First-principles data

- ordered CdS0.5Se0.5 (No. 186): DFT-r2SCAN a-axis lattice constant 4.251 Å, c-axis length 13.88 Å, mass density 5.136 g/cm³, mean nearest-neighbour distance 2.576 Å, average distance between S and its 4 nearest neighbours 2.567 Å
- InGaAs2 (Pmc21): DFT-PBEsol a-axis lattice constant 4.131 Å, lattice parameter b 7.188 Å, c-axis length 6.821 Å, mass density 5.483 g/cm³, mean nearest-neighbour distance 2.496 Å, average distance between Ga and its 4 nearest neighbours 2.467 Å
- vanadium telluride (VTe2), two-dimensional (2D) nanosheet, two layers, parallel, Te over Te: rev-vdW-DF2 a-axis lattice constant 3.574 Å, mean nearest-neighbour distance 2.707 Å, separation of the outermost nuclei along the surface normal 11.07 Å, vertical separation of the two layer centers 7.561 Å
- cubic CsSnBr3 (Pm-3m): DFT-r2SCAN a-axis lattice constant 5.819 Å, mass density 4.141 g/cm³, mean nearest-neighbour distance 3.151 Å, average distance between Sn and its 6 nearest neighbours 2.909 Å; vs experimental value: a = 5.802 Å (powder X-ray diffraction)
- BiSbTe3, two-dimensional (2D) nanosheet, two layers, parallel, Te over Sb: PBE+D3(BJ) a-axis lattice constant 4.285 Å, mean nearest-neighbour distance 3.048 Å, separation of the outermost nuclei along the surface normal 17.92 Å, vertical separation of the two layer centers 10.44 Å
- PtSSe, two-dimensional (2D) nanosheet, two layers, parallel, Se over Se: PBE+D3(BJ) a-axis lattice constant 3.644 Å, mean nearest-neighbour distance 2.445 Å, separation of the outermost nuclei along the surface normal 7.412 Å, vertical separation of the two layer centers 4.866 Å
- HfZrTa2S8 (P2/m): PBE+D3(BJ) a-axis lattice constant 6.009 Å, lattice parameter b 3.447 Å, c-axis length 11.50 Å, mass density 6.192 g/cm³, mean nearest-neighbour distance 2.482 Å, lattice parameter β (conventional cell) 90.13 deg
- Ca3Pb intermetallic (No. 221): DFT-PBEsol a-axis lattice constant 4.992 Å, mass density 4.369 g/cm³, mean nearest-neighbour distance 3.530 Å, average distance between Ca and its 12 nearest neighbours 3.530 Å
- cadmium bromide (CdBr2), two-dimensional (2D) nanosheet, two layers, parallel, Br over a deeper Br: rev-vdW-DF2 a-axis lattice constant 4.004 Å, mean nearest-neighbour distance 2.801 Å, separation of the outermost nuclei along the surface normal 9.480 Å, vertical separation of the two layer centers 6.316 Å
- Cd2AsI, two-dimensional (2D) nanosheet, two layers, turned 180°, I over As: PBE+D3(BJ) a-axis lattice constant 4.499 Å, mean nearest-neighbour distance 2.690 Å, separation of the outermost nuclei along the surface normal 12.03 Å, vertical separation of the two layer centers 7.891 Å
- IrPt2Cu3 intermetallic (No. 156): DFT-PBE a-axis lattice constant 2.709 Å, c-axis length 13.15 Å, mass density 15.36 g/cm³, mean nearest-neighbour distance 2.637 Å, average distance between Pt and its 12 nearest neighbours 2.724 Å
- zincblende ZnO: DFT-PBEsol a-axis lattice constant 4.551 Å, mass density 5.734 g/cm³, mean nearest-neighbour distance 1.971 Å, average distance between Zn and its 4 nearest neighbours 1.971 Å; vs experimental value: a = 4.47 Å (zinc-blende); ZnO (phase not stated): density = 5.68 g/cm³ (single crystal, hexagonal, class 6mm)
- indium sulfide (InS), two-dimensional (2D) nanosheet: PBE+D3(BJ) a-axis lattice constant 3.875 Å, mean nearest-neighbour distance 2.538 Å, separation of the outermost nuclei along the surface normal 5.198 Å
- Mn3Fe3Ge2 (P-6m2): DFT-PBEsol a-axis lattice constant 5.081 Å, c-axis length 4.083 Å, mass density 8.687 g/cm³, mean nearest-neighbour distance 2.472 Å, average distance between Ge and its 12 nearest neighbours 2.543 Å
- cubic WO3: DFT-PBE a-axis lattice constant 3.834 Å, mass density 6.829 g/cm³, mean nearest-neighbour distance 1.917 Å, average distance between W and its 6 nearest neighbours 1.917 Å; vs experimental value: a = 3.772 Å (powder); WO3 (α): density = 7.29 g/cm³ (theoretical (fully dense) density)
- NbMoS4 (Cm): r2SCAN+D3(BJ) a-axis lattice constant 12.14 Å, lattice parameter b 3.260 Å, c-axis length 5.656 Å, mass density 4.763 g/cm³, mean nearest-neighbour distance 2.418 Å, lattice parameter β (conventional cell) 99.01 deg
- tungsten sulfide (WS2), two-dimensional (2D) nanosheet, two layers, parallel, S over W: rev-vdW-DF2 a-axis lattice constant 3.171 Å, mean nearest-neighbour distance 2.417 Å, separation of the outermost nuclei along the surface normal 9.374 Å, vertical separation of the two layer centers 6.220 Å
- GaAlP2 (P-4m2): DFT-PBEsol a-axis lattice constant 3.858 Å, c-axis length 5.452 Å, mass density 3.246 g/cm³, mean nearest-neighbour distance 2.361 Å, average distance between P and its 4 nearest neighbours 2.362 Å
- Ga4Sb3As (Cm): DFT-PBE a-axis lattice constant 16.00 Å, lattice parameter b 4.309 Å, c-axis length 7.441 Å, mass density 5.257 g/cm³, mean nearest-neighbour distance 2.597 Å, lattice parameter β (conventional cell) 117.7 deg
- MgSO (No. 160): DFT-PBEsol a-axis lattice constant 3.546 Å, c-axis length 11.88 Å, mass density 2.787 g/cm³, mean nearest-neighbour distance 1.878 Å, mean nearest-neighbor distance d_NN(S) 1.715 Å
- CrPI, two-dimensional (2D) nanosheet, two layers, parallel, P over a hollow: rev-vdW-DF2 a-axis lattice constant 3.554 Å, mean nearest-neighbour distance 2.502 Å, separation of the outermost nuclei along the surface normal 9.204 Å, vertical separation of the two layer centers 6.130 Å
- GeBiSbSe4, two-dimensional (2D) nanosheet, two layers, turned 180°, Se over a deeper Se: rev-vdW-DF2 a-axis lattice constant 4.040 Å, mean nearest-neighbour distance 2.807 Å, separation of the outermost nuclei along the surface normal 23.90 Å, vertical separation of the two layer centers 13.34 Å
- chalcopyrite CdGeAs2 (I-42d): DFT-r2SCAN a-axis lattice constant 5.984 Å, c-axis length 11.31 Å, mass density 5.494 g/cm³, mean nearest-neighbour distance 2.498 Å, average distance between Cd and its 4 nearest neighbours 2.649 Å; vs experimental value: a = 5.943 Å, density = 5.6 g/cm³ (chalcopyrite, pycnometric)
- KSnSb (P63mc): DFT-r2SCAN a-axis lattice constant 4.417 Å, c-axis length 13.07 Å, mass density 4.203 g/cm³, mean nearest-neighbour distance 3.130 Å, average distance between Sn and its 3 nearest neighbours 2.916 Å; vs experimental value: a = 4.352, c = 13.14 Å (298 K, powder XRD)